Simulation summary

With DFT (PBE), we obtain for TmNiB2 in Pnma a bulk modulus B_0 of 157 GPa. Calculations on NaCuVS₃ in #62 with DFT (r2SCAN) (remark: the magnetic order is undecided) yield a net magnetization of 0.17 Bohr magnetons per atom. Calculations on sodium niobium oxide in #167 with DFT (r2SCAN) yield a volume per atom of 13.0 Å³ per atom. Experiment gives NaNbO3 (Pbcm) a volume of 11.88 Å³/atom (diffraction). Calculations on zirconium oxide in #139 with DFT (PBE) yield a volume per atom of 22.5 Å³ per atom. In the lab, ZrO2 (P21/c) shows a volume of 11.88 Å³/atom (diffraction). With r²SCAN+U, we obtain for calcium hexafluoroplatinate in #148 a formation enthalpy of -2.60 eV atom⁻¹. Calculations on ferrosoferric oxide in #8 with r²SCAN+U yield a formation enthalpy of -1.65 eV atom⁻¹. Experiment gives Fe3O4 (magnetite, Fd-3m) a formation enthalpy of -1117.1 kJ/mol (298 K). Calculations on Gd₅O₄(SeO₃)₂Br₃ in #12 with r²SCAN+rVV10 yield a volume per atom of 16.9 Å³ per atom. Calculations on MgZn₃Se₄ in #115 with DFT (r2SCAN) yield a volume per atom of 23.6 Å³ per atom. Calculations on Mn₄SnBi₃ in #25 with DFT (r2SCAN) yield a mass per unit volume of 8.54 g/cm³, an E_hull (compound itself excluded from the hull) of 17 meV per atom, a cohesive energy per atom of 2.91 eV atom⁻¹ and a density of states at the Fermi energy of 0.31 per eV per atom. With DFT (PBE), we obtain for 12R-Cs2NaFeF6 in R-3m a volume per atom of 18.3 Å³ per atom. As measured, Cs2NaFeF6 (R-3m) has a volume of 17.28 Å³/atom (diffraction). With r²SCAN+rVV10, we obtain for Sc₂ZrAs₂Se₂ in #166 a volume per atom of 22.8 Å³ per atom. Calculations on SrIr₂Si₂ in #139 with DFT (r2SCAN) yield a volume per atom of 17.8 Å³ per atom.